Simulation summary

| compound | space group | case | measured | method | remark | result |
|---|---|---|---|---|---|---|
| LaLu2TaO7 | Cmcm | - | - | r2SCAN meta-GGA | - | volume 13 Å^3/atom |
| PdPt₃Ga₈ | No. 221 | - | - | SevenNet-l3i5 (machine-learned potential) | - | B0 92 GPa |
| Li₅AsO₅ | No. 12 | - | - | DFT (PBEsol) | - | theoretical smallest direct gap 2.992 eV |
| NbZr₂SiC₄ | No. 156 | - | - | DFT (PBEsol) | - | volume 14 Å^3/atom |
| CaSn₂S₃ | No. 164 | - | - | DFT (PBEsol) | - | strong optical absorption onset E_onset at 10 μm⁻¹ 1.780 eV; reflectivity at 589 nm 41.81 %; refractive index at 589 nm 4.495; extinction coefficient k at 589 nm 0.840; refractive index at 193 nm 1.073; extinction coefficient k at 193 nm 1.946 |
| CdBeSSe | No. 160 | - | - | PET-OMat-S (machine-learned potential) | without LO-TO splitting | highest optical phonon frequency at Γ 608 cm^-1 |
| Ag2HgGeSe3Te | Cm | - | - | DFT (PBEsol) | - | volume 27 Å^3/atom |
| CuAuSn | No. 166 | in the CuInSn lattice | - | SOGGA11 | - | mean density of states in a window of roughly ±0.2 eV centred on EF 0.424 states/eV per atom |
| PbSnSeTe | No. 156 | - | - | N12 | doubtful: it includes the strain energy of another functional's geometry | enthalpy of formation -0.2 eV per atom |
| Cd₂Hg₂STe₃ | No. 156 | (0001) plane strained biaxially by -0.5% | - | rev-vdW-DF2 | - | strain energy per atom 0.357 meV per atom; mean in-plane normal stress in the tension-positive convention -0.337 GPa |
| PtAgCuAl | No. 47 | - | - | HSE06 hybrid DFT | doubtful: it includes the strain energy of another functional's geometry | enthalpy of formation -0.4 eV per atom |
| C₉H₅F₃MoO₃ | No. 1 | under an applied pressure of 4 GPa | - | HSE06+D3(BJ) | doubtful | hole effective mass (harmonic mean over directions) 5.888 mₑ |
| Ba₂AuP | No. 160 | - | - | r2SCAN meta-GGA | - | enthalpy of formation -1.0 eV per atom |
| CsSrCaO₆I | No. 146 | - | - | HSE06 hybrid DFT | - | volume 17 Å^3/atom |
| Ti₅TaCo₆ | No. 65 | - | - | EAM (force field) | without LO-TO splitting | highest optical phonon frequency at Γ 303 cm^-1 |
| α-Ga₂O₃ | No. 167 | - | Ga2O3 (C2/m): volume 10.44 Å³/atom (273 K, diffraction) | DFT-LDA | - | volume 10 Å^3/atom |